Within PBE+D3(BJ), Mo4S7Se (No. 156) (-1.5% biaxial strain parallel to (0001)) is found to have a volume of 17.1 Å³/atom.
Within SCAN, cubic strontium titanium trioxide is found to have a volume of 12.0 Å³/atom. Measurements on SrTiO3 (Pm-3m) find a volume of 11.91 Å³/atom (diffraction).
PbGe2SnTe5 (P3m1) (at 0.5 GPa) was studied in r²SCAN+rVV10, where its volume equals 29.8 Å³/atom.
MgSiSb2 (No. 33) was studied in r²SCAN+D4, where its volume equals 30.0 Å³/atom.
GeSiO4 (No. 31) was studied in SevenNet-l3i5 (machine-learned potential), where its volume equals 8.8 Å³/atom.
rhombohedral cesium tribromogermanate was studied in PET-MAD-S 1.6 (machine-learned potential), where its volume equals 36.6 Å³/atom.
Cu2In2S3Se (No. 5) was studied in PBE+D3, where its volume equals 21.9 Å³/atom.
Within PET-OMAD-S (machine-learned potential), tungstia (No. 221) (-2% biaxial strain parallel to (110)) is found to have a volume of 13.4 Å³/atom. When unstrained WO3 (P21/c) is measured, the volume is 13.24 Å³/atom (diffraction).
Within GFN1-xTB (tight binding), beta-trisilicon tetranitride (No. 176) (-2% biaxial strain parallel to (10-10)) is found to have a volume of 11.1 Å³/atom. Experiment gives unstrained Si3N4 (P63/m) a volume of 10.39 Å³/atom (150 K, diffraction).
TiMoN (No. 119) was studied in PET-MAD-S 1.6 (machine-learned potential), where its volume equals 12.0 Å³/atom.
orthorhombic-II hafnium(IV) oxide (at 1.5 gigapascals) was studied in PBEsol, where its volume equals 9.7 Å³/atom. When HfO2 (P21/c) at ambient pressure is measured, the volume is 11.53 Å³/atom (diffraction).
Al4HfZrC5 (No. 160) (-0.75% biaxial strain parallel to (0001)) was studied in PET-OMat-S (machine-learned potential), where its volume equals 11.9 Å³/atom.
Within PET-OMat-S (machine-learned potential), LiSbSe2 (No. 67) is found to have a volume of 23.5 Å³/atom.
Cu2CoSnS4 (Fmm2) (-1% biaxial strain in the (001) plane) was studied in PBEsol, where its volume equals 18.5 Å³/atom. Experiment gives unstrained Cu2CoSnS4 (I-42m) a volume of 19.63 Å³/atom (diffraction).
Within PET-OMat-S (machine-learned potential), Zr2Au2In (No. 127) is found to have a volume of 20.9 Å³/atom.
Within PBE, Ga3PSb2 (No. 156) is found to have a volume of 26.8 Å³/atom.